Calculations on Ba3IrO6 in #12 (+2.4% (010) biaxial strain) with DFT-HSE06 yield a cell length a of 10.72 angstrom, a unit-cell edge length b of 5.938 angstrom, a lattice parameter c of 6.449 angstrom, a mass per unit volume of 6.777 g/cc, a mean nearest-neighbour distance of 2.145 angstrom and a distance from iridium to the closest atom in its first coordination shell of 1.936 angstrom.

With PBEsol+D3(BJ), we obtain for Al2GaP3 in #9 a theoretical Eg^dir of 1.788 eV.

Calculations on Ni2CoCuIn2 in P3m1 (+3% biaxial strain in the (0001) plane) with DFT-PBEsol yield a magnetic moment of 0.1 μB per atom.

Calculations on Ba3Cu6Ge2Si in #12 with DFT-r2SCAN yield a distance from barium to the closest atom in its first coordination shell of 3.168 angstrom and a largest Ba–ligand distance in the first coordination shell of 3.732 angstrom.

Calculations on As2CaMgRb2 in #115 with DFT-r2SCAN yield a formation energy of -0.9 eV atom⁻¹.

Calculations on FeCo2Pb in Fm-3m (on the lattice of FeCo2Ga) with WC yield a DOS within ~0.2 eV of EF of 1.535 states/eV per atom, an average band velocity magnitude at EF of 1.759 10⁵ m/s, a spin polarization near the Fermi level of -75.38 % and a largest single-site spin moment (m_max) of 2.658 μ_B.

With rVV10, we obtain for C2Cl3N in Cmc21 (at 3 GPa) a theoretical energy gap of 3.7 eV.

Calculations on Sc3Cu2Hg in P4/mmm with DFT-r2SCAN yield a cell length a of 3.287 angstrom, a lattice parameter c of 10.23 angstrom, a mass per unit volume of 6.950 g/cc and a mean nearest-neighbour distance of 2.847 angstrom.

With r²SCAN+rVV10, we obtain for C10H7F2N3O in P-1 (at 2 GPa) (remark: doubtful) an electron band mass of 9.00 m₀.

Calculations on CN3Ta3Ti in #156 with DFT-r2SCAN yield a formation energy of -1.1 eV atom⁻¹.

Calculations on GdRbSSe in #10 (with the lattice vectors of CsGdSeS) with DFT-HSE06 yield a Debye temperature (elastic) of 216.8 K.

With AM05, we obtain for kesterite-type CZSiS (with the lattice vectors of Cu2ZnGeS4) a theoretical Eg^dir of 1.492 eV. When unstrained Cu2ZnSiS4 (wurtz-stannite, Pmn21) is measured, the smallest direct gap is 3.32 eV (300 K).

With PET-OMat-S+D3(BJ) (machine-learned potential), we obtain for Ga2Mg2S5 in #164 (+2% (0001) biaxial strain) a volume of 20 Å3/atom.

With OFR2, we obtain for CrMg5Ni2O8 in #123 (remark: doubtful: it includes the strain energy of another functional's geometry) a formation energy of -2.2 eV atom⁻¹.

With DFT-r2SCAN, we obtain for Ti6In2O in Fm-3m a formation energy of -0.8 eV atom⁻¹.

With DFT-PBEsol, we obtain for D019 Fe3Ge in #194 (++−− spin pattern) a largest single-site spin moment (m_max) of 1.849 μ_B and an energy difference E − E(ferromagnetic start) of 55.69 meV per Fe atom. When Fe3Ge (hexagonal kagome, Mn3Sn type, P63/mmc) is measured, the ordered moment is 2 μB (for Fe).

Calculations on Li2InNiF8 in Cmmm (at 6 GPa) with DFT-PBEsol (remark: doubtful) yield a hole conductivity effective mass (directional harmonic mean) of 4.431 m₀.

Calculations on Sr2NH (strontium nitride hydride) in #227 (with the lattice vectors of Sr2NF) with OFR2 yield an electron band mass of 0.69 m₀.

With vdW-DF-cx, we obtain for ordered Sb2S0.5Se1.5Te in #160 a hole conductivity effective mass (directional harmonic mean) of 0.697 m₀.

Calculations on AgBaBi in #194 with DFT-r2SCAN yield a formation energy of -0.8 eV atom⁻¹.

With optPBE-vdW, we obtain for LaCoAuGa2 in P4/nmm a DOS within ~0.2 eV of EF of 0.862 states/eV per atom.

With DFT-r2SCAN, we obtain for ordered In0.25Ga0.75Sb0.5As0.5 in #156 (+2.4% strain applied along the [1-100] axis) a strain energy of 3.781 meV/atom and a uniaxial stress (tension positive) of 1.942 GPa.

With DFT-r2SCAN, we obtain for ordered In0.5Ga0.5Al5N5As in #1 a largest In–ligand distance in the first coordination shell of 2.229 angstrom.

Calculations on Hf2RePt in P4/mmm with DFT-PBEsol yield a formation energy of -0.7 eV atom⁻¹.